compound, symmetry, theory, r2SCAN gap without the coupling [eV], experiment
Ca4Sb2S, I4/mmm, r2SCAN meta-GGA, 1.17, -
rubidium calcium mercury fluoride (Rb2CaHgF6), "Fm-3m, no. 225", r2SCAN meta-GGA, 3.96, -
Cs3Mg2SnCl9, P-3m1, r2SCAN meta-GGA, 3.56, -
lanthanum gold oxide (LaAuO2), "R-3m, no. 166", r2SCAN meta-GGA, 2.86, -
C3H5CuIN3S, P21/c, r2SCAN meta-GGA, 2.61, -
TlN2F, "Cm, no. 8", r2SCAN meta-GGA, 3.47, -
LiInSnF6, P-31c, r2SCAN meta-GGA, 3.55, -
K3CuGe4, Pmmn, r2SCAN meta-GGA, 1.08, -
RaMoO4, I41/a, r2SCAN meta-GGA, 4.58, -
antimony sesquioxide, "C2/m, no. 12", r2SCAN meta-GGA, 3.25, "Sb2O3 (Fd-3m): optical gap 4.0 eV (roughly, for indirect transitions, at an unstated temperature, by optical measurements)"
thallium barium iridium oxide (TlBa3IrO6), "R-3c, no. 167", r2SCAN meta-GGA, 0.55, -
cesium barium vanadium oxide (Cs2BaV2O7), "R-3m, no. 166", r2SCAN meta-GGA, 3.90, -